First-principles data

According to r²SCAN+rVV10, the GeTe(0 1 1) surface (Pnma) has a surface formation energy of 0.33 J/m². According to LDA, α-WO₃ (P4/nmm) (compare: elements) has a volume in the local-density approximation of 13.55 Å3/atom and an E_form calculated within the LDA of -2.456 eV atom⁻¹. In the lab, WO3 (P4/nmm) shows a volume of 13.83 Å³/atom (diffraction). In the lab, WO3 (yellow, P21/c) shows a formation enthalpy of -840 kJ/mol (298 K). At the the RPA on the bulk modulus (on r²SCAN's orbitals) level, ScBiO₄ (Cmmm) shows a bulk modulus K calculated within the RPA of 162.3 GPa. According to r2SCAN, K₃NaS₂O₈ (P-3m1) has a heat of formation of -2.03 eV atom⁻¹. At the r2SCAN level, Ga₂NiHf₆ (P-62m) shows a magnetic moment of 0.00 μB/atom. According to r2SCAN, GaCoY (Pnma) has an energy advantage of parallel spin alignment over the best alternative arrangement of -90.3 meV per magnetic atom. According to HSE06, with r²SCAN's spin-orbit correction, BiInO3 (Pna21) has a calculated cell absorber E_g of 3.77 eV. According to HSE06 with spin-orbit coupling, SnBeSb₂ (I-42d) has an offset of the lowest direct bandgap above the fundamental bandgap (HSE06 hybrid functional with spin–orbit interaction) of 0.22 eV, a HSE06 energy gap without minus with spin-orbit interaction of 0.23 eV and a band gap calculated using HSE06 without spin–orbit coupling of 0.51 eV.